Eu2Ge2Se5 (P21/c): theory against experiment

### Density
| source | value | notes |
|---|---|---|
| r²SCAN+rVV10 | 6.09 g/cm³ | calculated |
| expt. | 5.96 g/cm³ | monoclinic, powder, calculated from X-ray cell |

### Volume
| source | value | notes |
|---|---|---|
| r²SCAN+rVV10 | 25.56 Å³/atom | calculated |
| expt. | 26.07 Å³/atom | diffraction |